compound  space group  case  measured  theory  remark  volume [Å³ per atom]
BaLa2MgS5  I4/mcm  uniaxially strained by -2% along [110]  -  DFT-PBEsol  -  23.7
Nb5B6  Cmmm  under biaxial strain of -0.8% in the (100) plane  -  DFT-PBEsol  -  10.5
TiNb5NiPt  Pmm2  -  -  DFT-PBEsol  -  16.2
InAl4As4Sb  R3m  under biaxial strain of -0.5% in the (0001) plane  -  MACE-MPA-0 (machine-learned potential)  -  25.5
Pb2FeNbO6  Fm-3m  uniaxially strained by +0.8% along [110]  -  DFT-HSE06  not the ground state  12.7
tetragonal perovskite KNbO3  -  under biaxial strain of +1% in the (110) plane  unstrained KNbO3 (P4mm): volume 12.98 Å³/atom (diffraction)  DFT-PBEsol  -  13.0
Co2PdSiO4  Fmm2  under biaxial strain of +3% in the (001) plane  -  MACE-MPA-0 (machine-learned potential)  -  12.5
Zr2Co2Ni  Immm  -  -  MACE-MPA-0 (machine-learned potential)  -  15.3
AlCu7  P2/m  -  -  SevenNet-0 (machine-learned potential)  -  12.1
KAu2P  I-42d  under biaxial strain of -0.75% in the (001) plane  -  DFT-PBEsol  -  29.6
Ni3CuAl2  P3m1  -1.2% biaxial strain in the (11-20) plane  -  EAM (force field)  doubtful: it relaxed to a cell whose proportions differ from the given one's by over 8%  12.6
Hf2Br5Cl  Amm2  -  -  rVV10  -  29.4
YbCl2  P-3m1  -  YbCl2 (Pbca): volume 25.61 Å³/atom (diffraction)  r2SCAN+rVV10  -  26.2
C6H4ClN3  P-1  -  volume 10.63 Å³/atom (100 K, diffraction)  PET-OMAD-S+D3(BJ) (machine-learned potential)  -  10.2
Mn6NiBi2  P-62m  under biaxial strain of -3% in the (10-10) plane  -  DFT-PBEsol  -  15.8
TiCo6Ge6  P6/mmm  uniaxially strained by -2% along [11-20]  -  MACE-MPA-0 (machine-learned potential)  -  13.0
Cu2CdGeS2Te2  Fmm2  uniaxially strained by +0.75% along [001]  -  PET-MAD-S 1.6+D3(BJ) (machine-learned potential)  -  23.5
Ti4TaAl5  P4/mmm  -  -  DFT-r2SCAN  -  16.2
YZn2Tl  Cmcm  -  -  DFT-PBEsol  -  20.0
V2WSi6  C222  uniaxially strained by -1% along [001]  -  r2SCAN+SOC  -  12.7
Lu2NO  Fd-3m  -  -  SevenNet-l3i5 (machine-learned potential)  -  13.0
Cu5Ag4  I4/m  -  -  DFT-r2SCAN  -  14.3
Al2Te5  C2/m  -  -  MACE-MPA-0 (machine-learned potential)  -  32.5
β-HgS  F-43m  uniaxially strained by +2.4% along [110]  unstrained HgS (F-43m): volume 25.05 Å³/atom (diffraction)  DFT-r2SCAN  -  26.3
ScPt2Zn  Fm-3m  -  -  PET-MAD-S 1.6 (machine-learned potential)  -  15.8
UFe2Ge2  I4/mmm  +1% uniaxial strain along [001]  -  SevenNet-0 (machine-learned potential)  -  15.6
C8H26B2N4  P-1  -  -  HSE06+D3  -  7.4
Ba3ZnP2O  P4/mmm  -  -  DFT-HSE06  -  31.3
Cs2InCl5  P4/mmm  uniaxially strained by -1% along [100]  -  DFT-PBEsol  -  34.5
CaBi2ZrO6  R3  at a pressure of 8 GPa  -  DFT-r2SCAN  -  13.9
SrLa2SnO6  R-3  -  -  PBEsol+D3  -  15.4
Ba2HgAs2  Cmc21  -1.6% biaxial strain in the (001) plane  -  DFT-PBEsol  -  30.9